compound & symmetry & case & method & result & expt. \\
\hline
monoclinic Nb6C5 & - & - & DFT-PBE & cell parameter a 5.495 Å; unit-cell parameter b 9.491 Å; unit-cell parameter c 5.481 Å; mass per unit volume 7.618 g cm⁻³; avg. NN distance r_NN 2.147 Å; conventional-cell β 109.7 deg & a = 5.447, b = 9.435, c = 5.447 Å (diffraction, on the paper's own axes) \\
VWO5 & Pmn21, No. 31 & ferromagnetic order & DFT-PBE & cell parameter a 3.813 Å; unit-cell parameter b 3.975 Å; unit-cell parameter c 12.20 Å; mass per unit volume 5.654 g cm⁻³; avg. NN distance r_NN 1.792 Å & - \\
In2NTe & R-3m, No. 166 & - & DFT-PBE & cell parameter a 3.792 Å; unit-cell parameter c 20.11 Å; mass per unit volume 7.383 g cm⁻³; avg. NN distance r_NN 2.644 Å & - \\
Nb2Ti6Si7Ge & Pmmm, No. 47 & - & DFT-r2SCAN & cell parameter a 3.604 Å; unit-cell parameter b 4.412 Å; unit-cell parameter c 15.11 Å; mass per unit volume 5.131 g cm⁻³; avg. NN distance r_NN 2.596 Å; minimum first-shell coordination distance d_min of Ti 2.551 Å & - \\